Simulation summary

Within PBEsol, a neutral oxygen vacancy in rutile-type osmium(IV) oxide (24-atom cell, O-rich) is found to have a defect formation energy of 4.5 eV.
B20 chromium monosilicide(001) surface (6.8 Å film) was studied in PBEsol (remark: doubtful), where its surface energy equals 2.5 J/m².
As measured, bulk Mo (Im-3m) has a band gap of 0 eV (a metal, no gap). Within r²SCAN+rVV10, molybdenum(001) surface (9.4 Å film) is found to have a theoretical band gap of 0.0 eV.
NaLaTe2 (R-3m) was studied in r2SCAN, where its volume equals 35 Å³ per atom.
As measured, Bi2Se3 (tetradymite-type layered, R-3m) has an optical gap of 0.82 eV (few layers, film, 2 layers, optical absorption). Within PBE+D3(BJ), a 2D form of rhombohedral bismuth triselenide (#166) (2 layers) is found to have a theoretical smallest direct gap of 0.522 eV.
A sheet of Mo3SeS5 was studied in HSE06@PBE (remark: doubtful), where its electron affinity equals 3.9 eV.
A neutral selenium vacancy (next to 1 Bi and 2 Sb) in a sheet of BiSbSe$_2$Te (20-atom cell) was studied in LDA, where its electron affinity equals 4.7 eV.
SnSi$_2$Ge$_3$(010) surface (#44) (6.1 Å film, hydrogen-capped) was studied in LDA, where its theoretical band gap equals 0.9 eV.
In$_3$GaAs$_2$P$_2$ (#38) was studied in PBE, where its volume equals 27 Å³ per atom.
Within vdW-DF2, the (100) surface of Ge2Si (I-4m2) (4.0 Å film, hydrogen-capped) (remark: doubtful: it includes the strain energy of another functional's geometry) is found to have a surface energy relative to the bulk and H2 molecules of 0.182 J/m².
Within PBEsol, AgO$_4$I(100) surface (#121) (5.2 Å film) is found to have a surface energy of 0.1 J/m².
GaBP$_2$(11$\bar{2}$0) surface (#156) (3.5 Å film) was studied in PBEsol, where its electron affinity equals 4.4 eV.
Within PBE, NbTaTi$_2$O$_8$ (#12) (remark: doubtful: it includes the strain energy of another functional's geometry) is found to have an energy of formation of -2.8 eV per atom.
A neutral carbon vacancy in carborundum (#194) (36-atom cell, Si-rich) was studied in MACE-MPA-0 (machine-learned potential), where its defect formation energy equals 1.3 eV.
ScTaC$_2$ (#166) was studied in PW91, where its density of states within about 0.4 eV of the Fermi level equals 0.161 states/eV per atom.
The (10-10) surface of KAlMo2O8 (P-3m1) (4.9 Å film) was studied in PBE, where its surface energy equals 1.9 J/m².
Experimentally, bulk GaSe (P63/mmc) has a smallest direct gap of 1.97 eV (powder, diffuse reflectance). Within PBE0@PBE, a 2D form of 2H beta-gallium monoselenide (2 layers) is found to have a theoretical smallest direct gap of 2.961 eV.
Within PBEsol, Sc$_3$In$_2$N$_5$(100) surface (#12) (4.6 Å film) is found to have a work function of 5.0 eV.
Within WC, a 2D form of In$_2$Ga$_4$Se$_3$Te$_2$S (remark: doubtful) is found to have an electron affinity of 3.6 eV.
Within r2SCAN, a 2D form of MoSSe (#186) (2 layers) (remark: doubtful) is found to have an electron affinity of 3.7 eV.
Within SCAN, a 2D form of Si$_4$H (with Cl for the outermost H) is found to have an ionization potential of 6.0 eV.
SnGeBi$_4$Te$_8$ (#12) was studied in HSE06@PBE, where its theoretical smallest direct gap equals 0.882 eV.
Within PBEsol, TaNbC$_2$ (#166) is found to have a density of states within about 0.4 eV of the Fermi level of 0.336 states/eV per atom.
Within SevenNet-l3i5 (machine-learned potential), a neutral O vacancy in ZrO2 (Ccce) (under +2% of biaxial strain in the (110) plane, 24-atom cell, Zr-rich) is found to have a defect formation energy of 1.1 eV.
A neutral germanium-on-gallium antisite in CaGaGe (#194) (36-atom cell) was studied in PBEsol, where its mean outward shift of the defect site's first shell of neighbours equals 0.087 Å and its largest shift of a host atom equals 0.378 Å.
Within PBE+D3(BJ), an iron atom occupying a molybdenum lattice site (site 2 of 3) in WMo$_3$Se$_8$ (#25) (1 in 6) is found to have a net spin moment of the cell of 2.001 μB and a largest spin moment on one atom of 1.894 μB.
Within SevenNet-l3i5 (machine-learned potential), a neutral antimony vacancy in a sheet of Sb$_2$Se$_2$Te (35-atom cell, from the pure elements) is found to have a defect formation energy of 0.8 eV.
Within PBEsol, a 2D form of SnPtS$_4$ (#10) (1 layer) is found to have an ionization potential of 6.1 eV.
A 2D form of β-vanadia (#11) (2 layers) was studied in PBE+D3(BJ), where its ionization potential equals 8.8 eV.
Within rev-vdW-DF2, a 2D form of Sn$_2$S$_3$Se (#11) (2 layers) is found to have an electron affinity of 5.5 eV.
Within r²SCAN+rVV10, a 2D form of rhombohedral molybdenum(IV) sulfide (2 layers) is found to have a hole mass (harmonic mean over directions) of 0.928 m_e.
Within PBE, MgZnO2 (R3m) is found to have a lattice constant a of 3.268 Å, a lattice constant c of 31.91 Å, a density of 4.108 g/cm³, a mean distance to the nearest neighbour of 1.995 Å and a shortest distance between two atoms of 1.986 Å.